DFT results

According to r2SCAN+rVV10, trigonal GeBi$_{2}$Sb$_{2}$S$_{7}$ in P3m1 has a theoretical energy gap of 0.7 eV.
At the DFT (PBE) level, Ti2ZnSn in Pmmm (at 1.5 GPa) shows a theoretical energy gap of 0.0 eV.
At the PBE+D3 level, In2AlGaO6 in R3 (+0.8% biaxial strain in the (0001) plane) shows a theoretical energy gap of 2.0 eV.
At the vdW-DF-C09 level, orthorhombic nickel gallium arsenide (Ni$_{2}$GaAs) in Pmc2$_{1}$ shows a theoretical energy gap of 0.0 eV.
At the DFT (PBE) level, BiInO2S in I4mm shows a theoretical energy gap of 0.2 eV.
At the mBJ level, monoclinic Ge$_{2}$SiN$_{4}$ in Cc (at 8 GPa) shows a theoretical energy gap of 4.0 eV.
At the r2SCAN meta-GGA level, paraelectric NbLiO$_{3}$ shows a theoretical energy gap of 2.8 eV. Experiment gives NbLiO3 (R3c) a band gap of 3.95 eV (optical absorption).
According to HSE06@PBE, cubic ordered ZnTe$_{0.75}$S$_{0.25}$ in P$\bar{4}$3m (-1.6% biaxial strain in the (001) plane) has a theoretical energy gap of 1.9 eV.
At the HSE06@PBE level, wurtzite ZnS in P63mc (+2.4% uniaxial strain along [11-20], other dimensions held) shows a theoretical energy gap of 3.3 eV. When unstrained ZnS (2H, P63mc) is measured, the band gap is 3.91 eV (2 K, gap at Gamma).
According to PBE0, tetragonal thallium lead telluride (Tl$_{4}$PbTe$_{3}$) in I4/mcm (+1.5% biaxial strain in the (001) plane) has a theoretical energy gap of 1.3 eV. As measured, unstrained Tl4PbTe3 (tetragonal, I4/mcm) has a band gap of 0.19 eV (single crystal, ellipsometry / UV-vis diffuse reflectance).
At the DFT (PBEsol) level, NbSe2F in P212121 shows a theoretical energy gap of 0.5 eV.
According to GW (G0W0 from PBEsol), rhombohedral MoSeTe in R3m (+1.2% biaxial strain in the (0001) plane) has a theoretical energy gap of 0.8 eV.
According to HSE06@PBE, orthorhombic barium bismuth tantalum oxide (Ba$_{2}$BiTaO$_{6}$) in Pmm2 has a theoretical energy gap of 2.9 eV. In experiments on Ba2BiTaO6 (R-3), the band gap is 3.2 eV (film, 40 nm, optical absorption).
At the HSE06@PBE level, Nb2O5 in Pbam shows a theoretical energy gap of 4.4 eV. Measurements on Nb2O5 (amorphous) find a band gap of 3.4 eV.
According to r2SCAN+SOC, trigonal tantalum niobium titanium nitride (Ta$_{2}$NbTiN$_{4}$) in P3m1 (+1% biaxial strain in the (0001) plane) has a theoretical energy gap of 0.0 eV.
According to HSE06@PBE, BeCd4Se2Te3 in Cm (-1% uniaxial strain along [001]) has a theoretical energy gap of 1.4 eV.
At the RPBE+D3 level, hexagonal sodium oxide (NaO) in P$\bar{6}$2m (-2.4% biaxial strain in the (11-20) plane) shows a theoretical energy gap of 2.1 eV.
At the HSE06 hybrid DFT level, monoclinic BiSbSeTe$_{2}$ in C2/m (-3% biaxial strain in the (100) plane) shows a theoretical energy gap of 0.4 eV.
At the DFT-LDA level, monoclinic ordered Mg$_{0.5}$Cd$_{0.5}$SnO$_{2}$ in Pm (on the lattice of MgCdZn2O4) shows a theoretical energy gap of 0.0 eV.
According to rSCAN, orthorhombic ordered Ga$_{0.75}$Al$_{0.25}$P$_{0.75}$Sb$_{0.25}$ in Pmm2 has a theoretical energy gap of 1.1 eV.
According to rev-vdW-DF2, orthorhombic FeLiAsO$_{4}$ in Pnma (on the lattice of LiFePO4) has a theoretical energy gap of 0.0 eV.
At the DFT (PBEsol) level, orthorhombic intermetallic Mo$_{2}$Co$_{3}$Ni$_{3}$ in Pmmm (on the lattice of Fe2Co3Ni3) shows a theoretical energy gap of 0.0 eV.
At the HSE06 hybrid DFT level, trigonal strontium magnesium niobium oxide (Sr$_{3}$MgNb$_{2}$O$_{9}$) in P$\bar{3}$m1 (+1% uniaxial strain along [11-20]) shows a theoretical energy gap of 4.2 eV.
At the DFT (PBEsol) level, orthorhombic Cr$_{2}$OSeBr$_{2}$ in Pmm2 (on the lattice of Cr2OSBr2) (remark: doubtful: the gap is so narrow that the bands may be crossed or inverted) shows a theoretical energy gap of 0.1 eV.
According to rev-vdW-DF2, CdCl2-type NiCl$_{2}$ in R$\bar{3}$m (-2% biaxial strain in the (0001) plane) has a theoretical energy gap of 0.8 eV. When unstrained NiCl2 (R-3m) is measured, the band gap is 4.7 eV.
According to PBEsol+D3(BJ), hexagonal ordered Mg$_{0.5}$Zn$_{0.5}$O in P$\bar{6}$m2 (-0.8% uniaxial strain along [0001]) has a theoretical energy gap of 1.2 eV. Experiment gives Mg0.5Zn0.5O (alloy) a band gap of 4.5 eV (film, metastable solid solution).
At the HSE06@PBE level, tetragonal lanthanum tantalum oxide (LaTaO$_{4}$) in P$\bar{4}$m2 (on the lattice of YTaO4) shows a theoretical energy gap of 3.6 eV.
At the HSEsol level, TiO2 in P3121 (on the lattice of GeO2) shows a theoretical energy gap of 5.1 eV. When unstrained TiO2 (phase not stated) is measured, the band gap is 3.2 eV (bulk).
At the HSE06@PBE level, cubic potassium sodium aluminum fluoride (K$_{2}$NaAlF$_{6}$) in Fm$\bar{3}$m (+3% biaxial strain in the (110) plane, other dimensions held) shows a theoretical energy gap of 9.0 eV.
At the HSE06@PBE level, In3AlN4 in C2/m (-1% uniaxial strain along [001]) shows a theoretical energy gap of 1.7 eV.
According to optB88-vdW, monoclinic Nb2WHfN4 in P2/m, no. 10 has a theoretical energy gap of 0.0 eV.
At the PBEsol+D3(BJ) level, dhcp Al shows a theoretical energy gap of 0.0 eV. Measurements on Al (phase not stated) find a band gap of 0 eV (a metal, no gap).